First-principles data

When Zr2MgN in R-3m is calculated with DFT-r2SCAN, the ΔH_f is -0.97 eV per atom.
When WNb12Bi3O36 in P1 is calculated with DFT-r2SCAN, the ΔH_f is -2.58 eV per atom.
When CuEr3GeS7 in P63 is calculated with r²SCAN+rVV10, the ΔH_f is -1.69 eV per atom.
We ran DFT-r2SCAN on Sn4Ga2Mn6Tm in P6/mmm and found that its ΔH_f is -0.23 eV per atom.
When Zn8Cu4Ca in I4/mmm is calculated with DFT-r2SCAN, the ΔH_f is -0.18 eV per atom.
When ordered ZnTe0.2Se0.8 in R3m is calculated with DFT-r2SCAN, the ΔH_f is -0.78 eV per atom.
We ran DFT-r2SCAN on UNiGa in P-62m and found that its ΔH_f is -0.41 eV per atom.
When V16Zn15SrO48 in P1 is calculated with r²SCAN+U, the ΔH_f is -2.19 eV per atom.
Experimentally, PtSi (Pnma) has a formation enthalpy of -120 kJ/mol (298.15 K). When PtSi in P4/nmm is calculated with DFT-r2SCAN, the ΔH_f is -0.62 eV per atom.
When Co4YB in P6/mmm is calculated with revTPSS, the ΔH_f is -0.28 eV per atom.
When SmInO3 in Pnma is calculated with r²SCAN+rVV10, the ΔH_f is -2.85 eV per atom.
We ran r²SCAN+rVV10 on ThCsSe2 in P63/mmc and found that its ΔH_f is -1.78 eV per atom.